Simulation summary

crystal & symmetry & case & observed & method & remark & result \\
\hline
CsK2CoO2 & I4/mmm & - & - & HISS & - & calculated widest gap near the Fermi level 2.979 eV; calculated gap between filled and empty levels 2.979 eV; largest spin moment on one atom 1.849 μB \\
Ir5Al & Cmmm & - & - & PBEsol & - & density of states within about 0.4 eV of the Fermi level 0.851 states/eV per atom \\
monoclinic Cd₂Zn₃Se₂Te₃ & Cm & - & - & PBEsol & without LO-TO splitting & highest zone-center phonon 206 cm⁻¹ \\
hexagonal GdPdCd & P6̄2m & yttrium at the gadolinium position, 16.7% Y & - & PBEsol & - & lattice constant a 7.520 Å; lattice constant c 3.899 Å; mean distance from the doped site to its 11 nearest neighbours 3.147 Å; change in volume per atom -0.218 % \\
triclinic Ti₂TaMoC₃ & P1̄ & - & - & MS-PBEl & - & density of states within about 0.4 eV of the Fermi level 0.415 states/eV per atom \\
tetragonal MnN & - & - & MnN (theta-MnN, tetragonally distorted NaCl type, I4/mmm): ordered moment = 3.3 μB (for Mn, 300 K, neutron powder diffraction) & PBEsol & - & density of states within about 0.4 eV of the Fermi level 0.544 states/eV per atom; largest spin moment on one atom 2.760 μB \\
(010) orthorhombic K₂PdF₃Br surface & Amm2 & 19.8 Å film & - & r2SCAN & - & surface energy 0.4 J/m² \\
orthorhombic AlBiO₄ & Cmmm & neutral missing aluminum atom, 24-atom cell, from the pure elements & - & rMS-RPBEl & doubtful: it includes the strain energy of another functional's geometry & formation energy 12.4 eV \\
monoclinic BaTa₂O₆ & C2/m & molybdenum at the tantalum position, 1 in 12 & - & r2SCAN & doubtful: two programs disagree under PBEsol & largest spin moment on one atom 0.500 μB \\
rhombohedral WMo₅Co₇ & R3m & niobium at the tungsten position, 1 in 4 & - & PBEsol & - & lattice constant a 4.695 Å; lattice constant c 25.17 Å; mean distance from the doped site to its 16 nearest neighbours 2.778 Å; change in volume per atom 0.275 % \\
Y3AuZn2 & P-3m1 & - & - & SevenNet-l3i5 (machine-learned potential) & - & formation energy -0.6 eV per atom \\
cubic Laves phase ThOs₂ & - & neutral missing osmium atom, 24-atom cell & - & HSE12 & - & density of states within about 0.4 eV of the Fermi level 0.616 states/eV per atom \\
tetragonal Ba₂SrAu & P4/mmm & neutral gold self-interstitial, 32-atom cell, from the pure elements & - & SevenNet-0 (machine-learned potential) & - & formation energy -1.5 eV \\
trigonal Hf₄ZrTiN₆ & P3 & neutral missing hafnium atom (site 1 of 2), 36-atom cell & - & r2SCAN & - & mean outward shift of the defect site's first shell of neighbours 0.108 Å; largest shift of a host atom 0.135 Å \\
tetragonal Pd₆AuAg & P4/mmm & platinum at the palladium position (next to 4 Ag and 8 Pd), 1 in 24 & - & PBEsol & - & substitution energy 0.0 eV \\
monoclinic HgIn₂PbI₃Cl & Cm & - & - & PET-OMat-S+D3(BJ) (machine-learned potential) & - & volume 35 Å³ per atom \\